Simulation summary

Calculations on TaAu in P4/nmm (4 + 4 superlattice) with rMS-RPBEl yield a volume of 17 Å^3/atom. Calculations on ZrNiAl in No. 194 with EAM (force field) yield a volume of 17 Å^3/atom. Calculations on La3Sn2Ga in No. 164 with mBEEF yield a volume of 30 Å^3/atom. Calculations on cubic diamond (carbon) (-1% uniaxial strain along [110]) with r²SCAN yield a volume of 6 Å^3/atom. Experimentally, unstrained C (Fd-3m) has a volume of 5.67 Å³/atom (diffraction). With HSE, we obtain for ordered Nb0.4Ta0.6 in No. 12 a volume of 18 Å^3/atom. Calculations on infinite-layer SrCuO2 (+1.5% uniaxial strain along [100]) with r²SCAN yield a volume of 13 Å^3/atom. With MACE-MPA-0 (machine-learned potential), we obtain for wurtzite boron monophosphide (-2.4% uniaxial strain along [0001]) a volume of 12 Å^3/atom. In experiments on unstrained BP (F-43m), the volume is 11.68 Å³/atom (diffraction). With MACE-MPA-0 (machine-learned potential), we obtain for Ti2Pt3 in No. 12 a volume of 16 Å^3/atom.